DFT results

Hf2Ti4C3N3 in Cm was studied in rVV10, where its density of states within about 0.4 eV of the Fermi level equals 0.314 states/eV per atom.

Within rigid-ion Morse (force field), ordered Mg0.5Zn0.5Sc2O4 in F-43m, #216 (+2.4% uniaxial strain parallel to [001]) is found to have a volume of 12.0 Å³ per atom.

CsCuI3 in P6_3/mmc, #194 was studied in PBE, where its density equals 4.922 g/cm³, its mean distance to the nearest neighbour equals 3.072 Å, its lattice constant a equals 8.015 Å, its lattice constant c equals 7.001 Å and its mean distance from the I site to its 2 nearest neighbours equals 2.838 Å.

Au3Zn in Pm-3m, #221 was studied in PBEsol, where its calculated band gap equals 0.00 eV.

Within PBE, a sheet of La2CNIBr (remark: doubtful) is found to have a work function of 4.90 eV.

Within PBE+D3(BJ), Ag2ZnIn2S5 in P3m1 (+1.5% biaxial strain in the (0001) plane) is found to have a density of states within about 0.4 eV of the Fermi level of 0.321 states/eV per atom, an energy relative to the unstrained cell of 2.487 meV/atom and a mean in-plane stress, positive in tension of 1.072 GPa.

Within LDA, HfTaN2 in P-6m2 is found to have a density of states within about 0.2 eV of the Fermi level of 0.319 states/eV per atom and a mean Fermi velocity of 4.967 10⁵ m/s.

Within PET-MAD-S 1.6 (machine-learned potential), TiNbO4 in Cmmm (-2.25% uniaxial strain along [100]) is found to have an energy relative to the unstrained cell of 7.993 meV/atom and a uniaxial stress, positive in tension of -10.37 GPa.

Experimentally, ReSTe (F-43m) has a volume of 21.19 Å³/atom (diffraction). ReSTe in P-3m1, #164 was studied in rev-vdW-DF2, where its volume equals 20.8 Å³ per atom.

AsPN2Br4 in Cm, #8 (keeping the AsPN2Cl4 lattice) was studied in PBE+D3(BJ), where its mean distance to the nearest neighbour equals 1.950 Å and its mean distance from the Br site to its first shell of neighbours equals 2.256 Å.

As measured, unstrained RbCl (Fm-3m) has a static permittivity of 4.91. Within PBEsol, RbCl in Pm-3m, #221 (+1% equibiaxial strain in (110), other strain components zero) is found to have a static permittivity of 8.3.

Within PBE, MnZnPI in Cm (+0.75% biaxial strain in the (010) plane) is found to have a longest distance from P to its first shell of neighbours of 2.420 Å and a strain normal to the (010) plane of -0.441 %.

rock-salt LiCl in Fm-3m, #225 (+2% equibiaxial strain in (001), other strain components zero) was studied in r²SCAN+D3(BJ), where its energy relative to the unstrained cell equals 3.091 meV/atom and its mean in-plane stress, positive in tension equals 1.613 GPa.

ordered BaPd2P0.5As1.5 in P4mm, #99 was studied in vdW-DF-cx (remark: doubtful), where its density of states within about 0.2 eV of the Fermi level equals 0.394 states/eV per atom.

ordered Ga0.5In0.5P0.5Sb0.5 in R3m, #160 was studied in rev-vdW-DF2, where its volume equals 28.2 Å³ per atom.

WMoS2Se2 in P3m1 (at 2 GPa) was studied in WC, where its hole mass (harmonic mean over directions) equals 0.714 m_e.

Within LDA, Sr2CoVO6 in P4/mmm, #123 (at a pressure of 8 GPa) (remark: doubtful) is found to have a largest spin moment on one atom of 1.316 μB.

Within r²SCAN, SrCu2As2 in P-3m1 is found to have a density of states within about 0.2 eV of the Fermi level of 0.659 states/eV per atom.

Sc2YN3 in I4/mmm (on the lattice of Sc2InN3) was studied in PET-OMat-S (machine-learned potential), where its elastic constant C44 equals 142.5 GPa, its Poisson's ratio (Hill average) equals 0.212, its longitudinal speed of sound in a polycrystal equals 9.062 km/s, its transverse speed of sound in a polycrystal equals 5.477 km/s and its elastic Debye temperature equals 786.1 K.

Within PBEsol, a 2D sheet of BiSbSeTe2 (remark: doubtful) is found to have a calculated smallest direct gap of 1.226 eV.

ZrSe2 in I4_1/amd, #141 was studied in MACE-MPA-0 (machine-learned potential) (remark: doubtful: it includes the strain energy of another functional's geometry), where its energy of formation equals -1.18 eV per atom.

Mo2Fe in Fmmm, #69 (+3% uniaxial strain parallel to [001]) was studied in EAM (force field), where its energy relative to the unstrained cell equals 10.08 meV/atom and its uniaxial stress, positive in tension equals 7.500 GPa.

Within MACE-MPA-0+D3(BJ) (machine-learned potential), CsLuS2O8 in C2/m, #12 (+1.5% biaxial strain parallel to (100)) is found to have a volume of 18.5 Å³ per atom.

SnWSe4 in P2/m, #10 was studied in PBE, where its calculated band gap equals 0.00 eV.

BeLa2Sb2Te in P-6m2 (at 1.5 GPa) was studied in rev-vdW-DF2, where its mean electron mass equals 0.49 electron masses.

Within WC, CuCo3PtNi3 in P-4m2, #115 is found to have a density of states within about 0.2 eV of the Fermi level of 1.148 states/eV per atom, a spin polarisation near the Fermi level of -67.63 % and a largest spin moment on one atom of 1.779 μB.

Au5Sb in R32, #155 was studied in PBE+D3(BJ) (remark: doubtful: it includes the strain energy of another functional's geometry), where its energy of formation equals 0.02 eV per atom.

Within PBE+U, CaV2P4O14 in P-1 is found to have a lattice constant a of 4.873 Å, a lattice constant b of 7.116 Å and a lattice constant c of 7.996 Å.

IrCoNi2Si4 in Pm, #6 (-3% biaxial strain parallel to (001)) was studied in GFN1-xTB (tight binding) (remark: doubtful: it relaxed to a cell whose proportions differ from the given one's by over 8%), where its energy relative to the unstrained cell equals 15.12 meV/atom and its mean in-plane stress, positive in tension equals -5.804 GPa.

Y2Cr2Al2O9 in Pbam was studied in PBE+U, where its lattice constant a equals 7.422 Å, its lattice constant b equals 8.540 Å and its lattice constant c equals 5.910 Å.

ordered In0.5Al0.5N in P3m1, #156 (+1.5% uniaxial strain parallel to [0001]) was studied in PBE+D3(BJ), where its volume equals 13.1 Å³ per atom.

Nb4AsP3 in C2 (+1.5% shear strain between [001] and [010]) was studied in LDA, where its energy relative to the unstrained cell equals 1.231 meV/atom and its shear stress equals 1.688 GPa.